Calculated properties

We ran DFT-r2SCAN on ScW (Cmmm) and found that its V/N is 18.2 Å³ per atom.
When CaCdSe<sub>2</sub> (Pnma) is calculated with DFT-r2SCAN, the theoretical density is 5.22 g cm⁻³, the E<sub>hull</sub> (compound itself excluded from the hull) is 86 meV/atom and the cohesive energy per atom is 3.51 eV per atom.
When MgSiO3 (Pbca) is measured, the electronic permittivity is 2.66 (along c, 60 K, polarised infrared reflectance). When MgSiO<sub>3</sub> (C2/m) is calculated with DFT-r2SCAN, the clamped-ion permittivity ε<sub>∞</sub> computed with the r2SCAN functional is 3.01.
We ran DFT-r2SCAN on CrNb<sub>5</sub>WO<sub>4</sub> (P4/mmm) and found that its total magnetic moment per atom is 0.00 μB/atom.
We ran DFT-r2SCAN on ordered Sc<sub>0.2</sub>In<sub>0.8</sub>N (I4/m) and found that its theoretical smallest valence-to-conduction band separation at the same k-point is 1.69 eV.
We ran DFT-r2SCAN on NaRh<sub>2</sub>NbO<sub>6</sub> (P6<sub>3</sub>/m) and found that its ΔE<sub>f</sub> is -1.77 eV per atom.
When BaMg<sub>2</sub>Te<sub>3</sub> (C2/m) is calculated with DFT-r2SCAN, the V/N is 38.3 Å³ per atom.
When AlRuO<sub>3</sub> (Pc) is calculated with DFT-r2SCAN, the largest local moment is 0.86 Bohr magnetons, the μ<sub>0M</sub> is 0.00 T and the spin polarization ratio at the Fermi energy (absolute value) is 0.00 %.
When MnMoO4 (α, C2/m) is measured, the density is 4.05 g/cm³ (297 K, pycnometry). We ran r²SCAN+U on MnMoO4 (Cc) and found that its theoretical density is 4.94 g cm⁻³.
When Be3WO6 (R3) is calculated with DFT-HSE06, the theoretical smallest valence-to-conduction band separation at the same k-point is 5.35 eV and the theoretical energy gap including spin-orbit interaction is 5.16 eV.
When RbNbO3 (P-1) is calculated with the RPA on two polymorphs, the RPA correction to the energy difference E − E<sub>start</sub> is 0.0 meV/atom and the energy above the starting polymorph (RPA) is 0.0 meV/atom.
We ran r²SCAN+rVV10 on BiSc<sub>3</sub>O<sub>6</sub> (P2<sub>1</sub>/c) and found that its ΔE<sub>f</sub> is -3.23 eV per atom.
We ran r²SCAN+rVV10 on MgHg3O4 (P-1) and found that its theoretical density is 9.86 g cm⁻³, its E<sub>hull</sub> (compound itself excluded from the hull) is 23 meV/atom and its cohesive energy per atom is 3.00 eV per atom.
We ran a test of r²SCAN+U's magnetic order (no splitting calculated) on MnOF (Pmn2<sub>1</sub>) (remark: not an altermagnet) and found that its average altermagnetic splitting ⟨ΔE⟩ from HSE06 is 0.000 eV.
When ThMn<sub>2</sub>Ga<sub>2</sub> (I4/mmm) is calculated with DFT-r2SCAN, the ΔE<sub>f</sub> is -0.47 eV per atom.
We ran DFT-r2SCAN on Mn<sub>2</sub>CoSi<sub>3</sub> (P3) and found that its theoretical density is 6.19 g cm⁻³, its E<sub>hull</sub> (compound itself excluded from the hull) is 38 meV/atom, its cohesive energy per atom is 4.55 eV per atom and its density of states at the Fermi energy is 0.20 per eV per atom.